Computed values

Si4Se7S in P3m1; r2SCAN+D4; ΔHf -0.42 eV per atom
zinc-blende ZnSe in F-43m, -1.5% uniaxial strain along [001]; SOGGA; mean atomic volume 22.1 A^3/atom; vs experiment: unstrained ZnSe (F-43m): volume = 22.76 Å³/atom (diffraction)
SrMgCu in P4/nmm, tetragonal; r2SCAN; mean atomic volume 26.3 A^3/atom
InGaScP3 in P63mc; r2SCAN; mean atomic volume 24.1 A^3/atom
davemaoite (calcium metasilicate) in Pm-3m, cubic, +4.5% equibiaxial strain in (110); r2SCAN (remark: without LO-TO splitting); highest-frequency Γ mode without LO–TO splitting 704 cm^-1
YNiHgGe2 in I-4m2, tetragonal, +0.75% equibiaxial strain in (001); WC; density of states within about 0.2 eV of the Fermi energy 0.269 states/eV per atom
silver indium telluride in I-42d, tetragonal, ε_[110] = +0.75%, uniaxial; HSE06; calculated band gap Eg 0.97 eV; vs experiment: unstrained AgInTe2 (I-42d): band gap = 1.04 eV
Mg5S3Se2 in Cm, +2.4% biaxial strain in the (001) plane; PBEsol; mean atomic volume 24.3 A^3/atom
CaPb2SnTe4 in P4/mmm; MACE-MPA-0 (machine-learned potential); ΔHf -0.70 eV per atom
B2NP in P-4m2, tetragonal; GFN1-xTB (tight binding); elastic stiffness coefficient c13 135.2 GPa; elastic stiffness coefficient c33 456.6 GPa; elastic stiffness coefficient c44 220.4 GPa; Poisson's ratio νH in the Hill approximation 0.181; HV (empirical estimate) 28.81 GPa; polycrystalline longitudinal sound velocity 12.53 km/s
ordered KCd0.5Hg0.5Sb in P-6m2, hexagonal; r2SCAN; lowest Γ-point phonon frequency excluding acoustic modes (imaginary reported as negative) 17.84 cm^-1
Y2ScInN4 in Cmmm; HSE06; calculated band gap Eg 1.92 eV
LiOsF6 in R-3, rhombohedral; DD-PBE0; total magnetic moment per atom 0.38 μB per atom
TaPt in R-3m, rhombohedral; r2SCAN; mean atomic volume 16.4 A^3/atom
MgPd5 in Cmmm, orthorhombic, biaxially strained by +2.4% in the (001) plane, cell otherwise fixed; AM05; density of states within about 0.2 eV of the Fermi energy 1.088 states/eV per atom; energy relative to the unstrained structure 17.87 meV atom⁻¹; avg. in-plane stress (+ = tension) 7.383 GPa
Cs2ZnTiTe4 in I-42m, tetragonal; GW (G0W0 from PBE); calculated band gap Eg 2.72 eV